r²SCAN predicts that CsCu2VSe4 [Pma2, no. 28] has a cell volume per atom of 30.1 A^3/atom. GGA-PBE predicts that Fe2NiGa [Imma, no. 74] has a net magnetization of 1.21 Bohr magnetons per atom. Measurements on Fe2NiGa (inverse Heusler, Hg2CuTi type, F-43m) find a saturation moment per atom of 1.222 μB (SQUID magnetometry).